Calculated properties

| Crystal | Symmetry | System | Method | Remark | Result | measured |
|---|---|---|---|---|---|---|
| orthorhombic stannous selenide | Pnma | +1.6% strain along the [100] axis, no transverse cell relaxation | DFT (LDA) | - | min. optical phonon freq. at Γ (imag. as negative) 27.50 cm^-1 | - |
| I4InK2Na | P2/m | - | DFT (r2SCAN) | - | lattice constant a 8.461 Å; b 4.888 Å; cell length c 8.547 Å; volumetric mass density 3.601 g/cm3; average nearest-neighbor distance 3.406 Å; interaxial angle β in the conventional cell 109.3 deg | - |
| Hg3Se2Te | C222 | - | PET-OMAD-S+D3(BJ) (machine-learned potential) | - | mean atomic volume 29.6 Å3/atom | - |
| BaMgS2O8 | R-3 | -1.2% biaxial strain in the (10-10) plane | DFT (LDA) | - | theoretical minimum direct energy gap 6.151 eV | - |
| CdNaP | P63/mmc | - | vdW-DF3-opt1 | - | min. optical phonon freq. at Γ (imag. as negative) -70.99 cm^-1 | - |
| HfPt2S10Ta2 | C2/m | (100)-plane biaxial strain: +0.75% | rVV10 | - | density of states within about 0.4 eV of the Fermi energy 0.334 states/eV per atom; E(ε) − E(0) 0.936 meV/atom; avg. in-plane stress (+ = tension) 0.903 GPa | - |
| MgSnO3 | Cmcm | - | DFT (r2SCAN) | - | mean atomic volume 10.8 Å3/atom | - |
| pyrite-type platinum diantimonide | - | - | SevenNet-0 (machine-learned potential) | - | mean atomic volume 23.6 Å3/atom | volume = 22.28 Å³/atom (diffraction) |
| Ag2GePbSr | C2 | - | AM05 | - | density of states within about 0.4 eV of the Fermi energy 0.316 states/eV per atom | - |
| Al4N3P | Cm | - | hybrid DFT (HSE06) | - | theoretical minimum direct energy gap 1.300 eV | - |
| InLaTe2 | R3m | - | SCAN0 | - | theoretical band-gap energy 1.74 eV | - |
| GaIn4P5 | Imm2 | - | DFT-PBEsol | - | theoretical minimum direct energy gap 0.684 eV | Ga0.2In0.8P (alloy, F-43m): band gap = 1.54 eV (single crystal, 300 K, direct, absorption) |
| RhCuTe4 | P2/m | - | DFT (r2SCAN) | without LO-TO splitting | highest optical phonon frequency at Γ 225 cm^-1 | - |
| NbNi2TiZn2 | P-3m1 | under 5 GPa | DFT (r2SCAN) | - | (V − V0)/V0 -2.781 % | - |
| Cu2AlBSe4 | I-4 | - | vdW-DF3-opt1 | - | theoretical band-gap energy 1.29 eV | - |
| AgBa2La2NaS6 | Amm2 | - | hybrid DFT (HSE06) | - | maximum zone-centre vibrational frequency of the computational cell 307.7 cm^-1 | - |